| Formula | Symmetry | Case | Theory | Remark | Result | lab value |
|---|---|---|---|---|---|---|
| trigonal ordered Mg0.5Zn0.5MoN2 | P-3m1 | carbon atom occupying a nitrogen lattice site (C_N) (next to 3 Mg and 3 Mo), substituted fraction x = 1/16 | optB88-vdW | doubtful: it includes the strain energy of another functional's geometry | energy of substitution 2.60 eV | - |
| tetragonal Rb5CuO2Te | P4/mmm | - | r2SCAN meta-GGA | - | unit cell dimension a 5.667 Å; cell parameter along the c axis 9.230 Å; density ρ 3.644 g/cc; mean nearest-neighbor separation 2.599 Å; average distance between Cu and its 2 nearest neighbours 1.795 Å | - |
| cubic NbW2Mo (110) surface | F-43m | 6.7 Å thick | MACE-MPA-0 (machine-learned potential) | - | surface energy γ 2.93 J/m² | - |
| tetragonal TaNb2Ir | P42/mmc | neutral iridium antisite on the tantalum site (Ir_Ta), simulation box of 32 atoms | HSE06 hybrid DFT | - | density of states N(E) averaged over approximately EF ± 0.4 eV 0.512 states/eV per atom | - |
| cubic RhAsS | P213 | - | DSH | - | median ħω of optical transitions 3.904 eV | - |
| orthorhombic BaSeS | Cmcm | neutral barium vacancy (V_Ba), simulation box of 30 atoms | PBEsol+D3(BJ)+SOC | - | calculated widest DOS gap near the Fermi level EF 0.804 eV; calculated energy separation between the highest filled and lowest empty states 0.000 eV | - |
| rhombohedral ordered In0.8Ga0.2As0.6Sb0.4 (11-20) surface | R3m | 4.4 Å thick | DFT-LDA | - | electron affinity (EA) 3.85 eV | - |
| BaAuGa2 | - | (001) thin film, thickness ≈ 14 Å, indices referred to the ordered cell, Al substituted for the outermost Ga | GGA-PBEsol | - | WF 3.57 eV | - |
| orthorhombic La6Ag3Au | Amm2 | - | r2SCAN+D3(BJ)-ATM | - | calculated Eg 0.00 eV | - |
| V5Mo2 | - | (100) thin film, approx. thickness: 9 Å, orientation: {332} (parent cubic basis), substitution: Nb for outermost V | GGA-PBEsol | - | density of states N(E) averaged over approximately EF ± 0.2 eV 0.943 states/eV per atom | - |
| tetragonal Cu3SbTe4 | I-42m | silver atom occupying a copper lattice site (Ag_Cu) (site 2 of 2), substituted fraction x = 1/12 | MS1 | - | density of states N(E) averaged over approximately EF ± 0.4 eV 0.375 states/eV per atom | - |
| rhombohedral NiTe | R3m | - | r2SCAN+D3(BJ) | - | unit cell dimension a 3.809 Å; cell parameter along the c axis 19.77 Å; density ρ 7.475 g/cc; mean nearest-neighbor separation 2.461 Å; avg. interlayer spacing 6.589 Å | NiTe (NiAs type, P63/mmc): density 8.08 g/cm³ (powder, pycnometry) |
| WAlO4 | Cmmm | - | PET-OMat-S (machine-learned potential) | doubtful: it relaxed to a cell whose proportions differ from the given one's by over 8% | V/N 10.6 Å^3/atom | WAlO4 (C2/m): volume 9.78 Å³/atom (diffraction) |
| orthorhombic Ti5Pt3 | Cmmm | palladium atom occupying a platinum lattice site (Pd_Pt) (next to 4 Pt and 8 Ti), substituted fraction x = 1/12 | r2SCAN meta-GGA | - | unit cell dimension a 7.868 Å; length of lattice vector b 8.216 Å; cell parameter along the c axis 3.902 Å; average distance from the impurity site to the 12 nearest atoms 2.800 Å; ΔV/V (per-atom volumes) -0.026 % | - |
| Pd3AgCu3AuIn4 | P3m1 | - | GGA-PBEsol | - | enthalpy of formation -0.20 eV/atom | - |
| tetragonal DyCo2Si2 (100) surface | I4/mmm | 3.8 Å thick | r2SCAN meta-GGA | doubtful: the cell isn't fully relaxed | net spin moment 1.43 μB/atom | - |